Calculations on WMo₆ (space group C2/m, No. 12) with PET-MAD-S 1.6 (machine-learned potential) (remark: without LO-TO splitting) yield a top optical phonon of 215 cm⁻¹.

With LDA, we obtain for a (001)-oriented PdCu₃As₂ surface (space group P4̄m2, No. 115) (17.7 Å film) a work function of 5.0 eV.

Calculations on a sheet of alpha-GeSe (space group Pnma) (3 layers) with HSE06@PBE yield an electron affinity of 3.4 eV. As measured, GeSe (Pnma) has an electron affinity of 4.27 eV (ionisation energy less the band gap).

Calculations on a 2D slab of 1T-tantalum(IV) sulfide (space group P3̄m1, No. 164) (2 layers) with LDA yield a cleavage energy of 0.3 J/m².

With PW91, we obtain for Ni₁₂AlGaSi₂ (space group I4/mmm, No. 139) (remark: doubtful: it includes the strain energy of another functional's geometry) an energy of mixing from Ni6GaSi and Ni6AlSi in the P4/mmm structure of 1.057 meV/atom.

With GGA-PBE, we obtain for Ta3Ge2Si4 (space group C222) a lattice constant a of 4.865 Å, a lattice constant b of 8.462 Å, a lattice constant c of 6.664 Å, a density of 9.691 g/cm³, a mean distance to the nearest neighbour of 2.586 Å and a mean distance from Ta to its 10 nearest neighbours of 2.747 Å.

Calculations on substitutional Se on the Cl site (next to 1 Mg and 2 Zn) in a sheet of Mg₂ZnCl₆ (1 in 18) with LDA (remark: doubtful: it includes the strain energy of another functional's geometry) yield a substitution energy of 3.4 eV.

With GGA-PBEsol, we obtain for a (010)-oriented brookite titania surface (space group Pbca, No. 61) (13.8 Å film) an ionization potential of 7.8 eV. Measurements on TiO2 (phase not stated) find an ionisation energy of 7.3 eV.

With HSE, we obtain for a neutral O vacancy (next to 2 Hf) in Pb2HfTiO6 (space group Pm) (30-atom cell) a computed widest gap near the Fermi level of 1.804 eV and a computed gap between filled and empty levels of 1.487 eV.

With revPBE, we obtain for substitutional Mo on the vanadium site in AuAlV₂O₇ (space group C2, No. 5) (1 in 6) a net spin moment of the cell of 1 μB and a largest spin moment on one atom of 0.259 μB.

With LDA, we obtain for a (110) slab of NaBi (about 7 Å thick ({100} on the underlying cubic axes), with Pb for the outermost Na) (remark: doubtful) a density of states within about 0.2 eV of the Fermi level of 0.581 states/eV per atom.

With RPBE, we obtain for Pb₂ZrTiO₆ (lead zirconate titanate 50/50) (space group Pmm2, No. 25) (remark: doubtful: it relaxed to a cell whose proportions differ from the given one's by over 8%) an energy of formation of -2.3 eV per atom.

With GGA-PBEsol, we obtain for WO3 (space group P4/nmm) a computed band gap of 0.5 eV. When WO3 (phase not stated) is measured, the band gap is 2.7 eV (indirect, approximate).

Calculations on CaRu2Ge2 (space group I4/mmm) with GGA-PBE yield a density of states within about 0.4 eV of the Fermi level of 0.542 states/eV per atom.

With r²SCAN, we obtain for Hg₂InGa₃Se₈ (space group C2, No. 5) a mean distance from In to its 4 nearest neighbours of 2.594 Å and a mean distance from Ga to its 4 nearest neighbours of 2.429 Å.

Calculations on LiSbO2 (space group P4mm) with rVV10 yield a hole mass (harmonic mean over directions) of 0.971 m_e.